## Bi2NiTcO6 [R3]
DFT-HSE06 results
theoretical least direct gap: 2.79 eV

## BiFr<sub>2</sub>H [I4mm]
DFT-HSE06 results
theoretical least direct gap: 1.40 eV

## manganese(II) telluride [F-43m]
DFT-HSE06 results
theoretical least direct gap: 2.83 eV
measured: MnTe (zincblende, F-43m): band gap = 3.2 eV (film, s-p bandgap, MBE epilayer, optical reflectance)

## Se<sub>4</sub>Br<sub>2</sub> [C2]
DFT-HSE06 results
theoretical least direct gap: 1.60 eV

## CrLiHB<sub>2</sub>O<sub>6</sub> [C2/c]
r2SCAN+U results
theoretical least direct gap: 0.30 eV

## Mg<sub>3</sub>Si<sub>4</sub>B<sub>6</sub>F<sub>40</sub> [P-3]
DFT-HSE06 results
theoretical least direct gap: 10.38 eV

## ordered Sn<sub>0.25</sub>Ge<sub>0.75</sub>Te [R3m]
DFT-HSE06 results
theoretical least direct gap: 0.22 eV

## Zr<sub>3</sub>AlN<sub>5</sub> [C2/m]
DFT-r2SCAN results
theoretical least direct gap: 1.05 eV

## Ruddlesden–Popper Sr3Ti2O7 [I4/mmm]
DFT-HSE06 results
theoretical least direct gap: 3.73 eV

## Cs2Se2O7 [P21]
DFT-HSE06 results
theoretical least direct gap: 5.58 eV
theoretical band gap with spin-orbit coupling: 5.45 eV

## ZnCu<sub>4</sub>S<sub>3</sub> [C2]
r2SCANh results
theoretical least direct gap: 1.41 eV
density: 5.38 g/cm³
energy above competing phases: 44 meV/atom

## SnGaZnSb<sub>3</sub> [Cc]
r2SCAN+rVV10 results
theoretical least direct gap: 0.27 eV

## NbInO<sub>3</sub> [R-3]
DFT-r2SCAN results
theoretical least direct gap: 1.53 eV

## MnCs<sub>2</sub>H<sub>9</sub> [P6<sub>3</sub>/mmc]
DFT-HSE06 results
theoretical least direct gap: 4.75 eV

## PdTiO4 [Pmn21]
r2SCANh results
theoretical least direct gap: 2.05 eV
theoretical band gap with spin-orbit coupling: 1.74 eV
density: 5.86 g/cm³
energy above competing phases: 29 meV/atom

## Sn<sub>2</sub>BaO<sub>5</sub> [R-3m]
DFT-r2SCAN results
theoretical least direct gap: 1.11 eV

## Mg<sub>2</sub>CaP<sub>2</sub> [P-3m1]
DFT-HSE06 results
theoretical least direct gap: 3.19 eV

## szmikite (MnSO<sub>4</sub>·H<sub>2</sub>O)
r2SCAN+U results
theoretical least direct gap: 4.57 eV

## W<sub>2</sub>Fe<sub>4</sub>MgBa<sub>5</sub>KRbO<sub>19</sub> [P6<sub>3</sub>mc]
DFT-HSE06 results
theoretical least direct gap: 3.86 eV

## zinc zirconate [P6<sub>3</sub>mc]
DFT-r2SCAN results
theoretical least direct gap: 4.01 eV

## AlCa<sub>2</sub>Li<sub>9</sub>NF<sub>13</sub> [I4mm]
DFT-HSE06 results
theoretical least direct gap: 4.38 eV

## Fe<sub>3</sub>BaRbO<sub>6</sub> [C222<sub>1</sub>]
DFT-HSE06 results
theoretical least direct gap: 4.30 eV

## dibarium ferrite [P1]
DFT-HSE06 results
theoretical least direct gap: 3.07 eV
theoretical band gap with spin-orbit coupling: 3.05 eV

## AgMg2(PO4)2 [P21/c]
DFT-HSE06 results
theoretical least direct gap: 2.40 eV

## V2O5 [Cc]
DFT-HSE06 results
theoretical least direct gap: 3.19 eV
measured: V2O5 (Pmmn): smallest direct gap = 2.3 eV (powder, diffuse reflectance)

## Hg<sub>3</sub>B<sub>2</sub>H<sub>8</sub>Te<sub>2</sub> [I2<sub>1</sub>3]
DFT-HSE06 results
theoretical least direct gap: 3.27 eV

## zinc aluminum selenide [C2/m]
DFT-r2SCAN results
theoretical least direct gap: 1.76 eV
measured: ZnAl2Se4 (I-4): band gap = 3.52 eV (at 13 K, by optical spectroscopy, on a single crystal)

## Ru<sub>2</sub>OBr<sub>2</sub>Cl<sub>4</sub> [C2/m]
DFT-HSE06 results
theoretical least direct gap: 1.18 eV

## NiSi<sub>2</sub>N<sub>3</sub> [Cmc2<sub>1</sub>]
DFT-r2SCAN results
theoretical least direct gap: 0.97 eV

## Fe<sub>2</sub>Ni<sub>4</sub>O<sub>11</sub> [R3m]
r2SCAN+U results
theoretical least direct gap: 0.62 eV

## metaboric acid [Pna2<sub>1</sub>]
r2SCAN+rVV10 results
theoretical least direct gap: 7.81 eV

## tellurium disulfide [P-3m1]
r2SCAN+D4 results
theoretical least direct gap: 0.60 eV